{"formula": "Cd3ZnS3Se", "sg": "Amm2", "xc": "PBEsol", "computed max. energy gap near E_F [eV]": 0.742, "computed electronic gap between occupied and empty levels [eV]": 0.742}
{"formula": "Hf2CuGe", "case": "(010) film, about 8 Å thick (on the ordered crystal's own axes), with Zn for the outermost Cu", "xc": "PBEsol", "work function φ [eV]": 4.18}
{"formula": "lanthanum tin germanide (La2SnGe2)", "sg": "P4/mbm", "case": "point defect La_Sn^{0}, periodic cell with 30 atoms", "xc": "r2SCAN", "N(E) within ~0.4 eV of E_F [states/eV per atom]": 0.497}
{"formula": "scandium nitride (Sc6N5)", "sg": "C2/m", "xc": "r2SCAN", "volume [Å³ per atom]": 12.6}
{"formula": "HBiSe2O6", "sg": "Cc", "case": "isolated sheet, 3-layer-thick film", "xc": "HSE06+D3", "remark": "doubtful", "valence band maximum below the vacuum level [eV]": 6.22}
{"formula": "α-lead dioxide", "sg": "Pbcn", "case": "point defect Ga_Pb, 1 out of 8", "xc": "r2SCAN", "cell length a [Å]": 4.897, "cell length b [Å]": 5.994, "cell length c [Å]": 5.449, "average nearest-neighbor distance at the 6-coordinate dopant site [Å]": 2.009, "per-atom volume change ΔV/V_0 [%]": -2.856}
{"formula": "Nb-Pt-Ni compound NbPt6Ni2", "sg": "C2/m", "case": "(100) face, 5.5 Å thin film", "xc": "HSE12s", "work function φ [eV]": 4.94}
{"formula": "Sc-Pd-Al compound Sc4Pd2Al", "sg": "R-3m", "xc": "PBEsol", "formation energy [eV per atom]": -0.59}
{"formula": "Bi3InSe6", "sg": "P21/m", "case": "S substituting for Se (site 2 of 6), 1 in 24", "xc": "rVV10", "remark": "doubtful: it includes the strain energy of another functional's geometry", "substitution energy E_sub [eV]": -0.17}
{"formula": "Fe2SiGe", "sg": "P4/mmm", "xc": "HSE06", "remark": "doubtful: it includes the strain energy of another functional's geometry", "E_mix (ref. FeSi and FeGe, both Pm-3m) [meV/atom]": 44.66}
{"formula": "YScN2", "sg": "Cmmm", "case": "P substituting for N (site 4 of 4), 1 in 24", "xc": "r2SCAN+rVV10", "computed max. energy gap near E_F [eV]": 0.291, "computed electronic gap between occupied and empty levels [eV]": 0.291}
{"formula": "LaCoRhPt3", "sg": "Imma", "xc": "r2SCAN", "remark": "not the ground state", "polycrystalline Poisson's ratio ν (Hill average)": 0.365, "v_L (polycrystal) [km s⁻¹]": 4.124, "transverse sound velocity v_t of the polycrystalline aggregate [km s⁻¹]": 1.902, "elastic-constant Debye temperature T_D [K]": 243.9}
{"formula": "digallium pentatelluride", "sg": "I4/m", "case": "point defect Ir_Ga, 1 out of 8", "experiment": "Ga2Te5 (I4/m): smallest direct gap = 1.36 eV (film, optical absorption corrected for scattering)", "xc": "PBEsol", "computed max. energy gap near E_F [eV]": 0.321, "computed electronic gap between occupied and empty levels [eV]": 0.321}
{"formula": "magnesium cadmium oxide (MgCdO2)", "sg": "Pmmn", "case": "(010) face, 9.0 Å thin film", "xc": "HISS", "remark": "doubtful: it includes the strain energy of another functional's geometry", "surface energy per unit area [J m-2]": 0.77}
{"formula": "InGaAsSb", "sg": "Cm", "case": "point defect In_Sb^{0} (next to 2 Ga and 2 In), periodic cell with 36 atoms", "xc": "r2SCAN", "mean outward displacement of first-shell atoms from the defect site [Å]": -0.033, "largest displacement magnitude among host-lattice atoms [Å]": 0.252}
{"formula": "MgZn3Se3Te", "sg": "P3m1", "case": "point defect Bi_Te, 1 out of 4", "xc": "HSE06", "remark": "doubtful", "computed max. energy gap near E_F [eV]": 0.561, "net spin magnetisation per cell [μB]": 0.000, "highest spin magnetic moment among all atomic sites [μB]": 0.000}
{"formula": "ZrS3", "sg": "P21/m", "case": "Pb substituting for Zr, 1 in 8", "xc": "HSE06+D3(BJ)", "computed electronic gap between occupied and empty levels [eV]": 0.853, "net spin magnetisation per cell [μB]": 2, "highest spin magnetic moment among all atomic sites [μB]": 0.252}
{"formula": "ruthenium diboride", "sg": "Pmmn", "case": "point defect Be_Ru, 1 out of 8", "xc": "r2SCAN", "N(E) within ~0.4 eV of E_F [states/eV per atom]": 0.230}
{"formula": "NaLiAu2Br4", "sg": "P2/m", "xc": "HSE06", "computed VBM–CBM gap [eV]": 3.92}
{"formula": "calcium titanate-type magnesium aluminate", "case": "point defect Ta_Mg, 1 out of 10", "xc": "PBEsol+SOC", "net spin magnetisation per cell [μB]": 0.995, "highest spin magnetic moment among all atomic sites [μB]": 0.668, "maximum absolute local orbital moment [μB]": 0.168}
{"formula": "L12 CrPt3", "case": "point defect Ir_Cr, 1 out of 8", "xc": "PBEsol+DMFT", "highest long-lived on-site d-electron moment in the paramagnetic (PM) phase [μB]": 3.629, "largest instantaneous d-electron local moment [μB]": 3.845}
{"formula": "ilmenite-type zinc metagermanate", "sg": "R-3", "xc": "GW (G₀W₀@r2SCAN)", "computed max. energy gap near E_F [eV]": 4.588, "computed electronic gap between occupied and empty levels [eV]": 4.588}
{"formula": "Zr-Ta-Nb-Fe compound Zr2TaNb2Fe", "sg": "C2/m", "xc": "MACE-MPA-0 (machine-learned potential)", "formation energy [eV per atom]": -0.02}
{"formula": "Mg-Au-Bi compound Mg8Au3Bi2", "sg": "Cmmm", "xc": "SevenNet-l3i5 (machine-learned potential)", "formation energy [eV per atom]": -0.36}
{"formula": "iron nickel selenide (FeNiSe4)", "sg": "P21/c", "case": "(001) face, 11.5 Å thin film", "xc": "HSE06", "net spin moment [μ_B/atom]": 0.33}
{"formula": "cobalt iridium platinum silicide (CoIr3Pt4Si4)", "sg": "I-42m", "xc": "SevenNet-l3i5 (machine-learned potential)", "bulk modulus B [GPa]": 220}
{"formula": "sodium chromium hydride (Na3CrH6)", "sg": "R-3", "case": "point defect Cd_Cr, 1 out of 7", "xc": "r2SCAN", "cell length a [Å]": 5.476, "cell length c [Å]": 13.21, "average nearest-neighbor distance at the 6-coordinate dopant site [Å]": 1.909, "per-atom volume change ΔV/V_0 [%]": 2.055}
{"formula": "Nb-Mo-Ir compound NbMo2Ir", "sg": "Ama2", "xc": "SCAN+rVV10", "computed VBM–CBM gap [eV]": 0.00}
{"formula": "Sc-Hf-Zr compound Sc3Hf4Zr4", "sg": "P-1", "case": "point defect V_Sc^{0} (next to 5 Hf, 2 Sc and 5 Zr), 44-atom supercell, referenced to the pure elements", "xc": "HSE06", "remark": "doubtful: it includes the strain energy of another functional's geometry", "defect formation energy [eV]": 2.14}
{"formula": "Sc2SeSTe", "sg": "Cm", "xc": "TM", "remark": "doubtful", "average electron effective mass [m0]": 0.49}
{"formula": "m-lanthanum niobate (110) surface", "case": "9.8 Å thin film", "xc": "r2SCAN", "valence band maximum below the vacuum level [eV]": 5.29}
{"formula": "Cd4HgS4Te", "sg": "Cm", "xc": "HSE06", "computed direct gap E_g,dir [eV]": 0.984}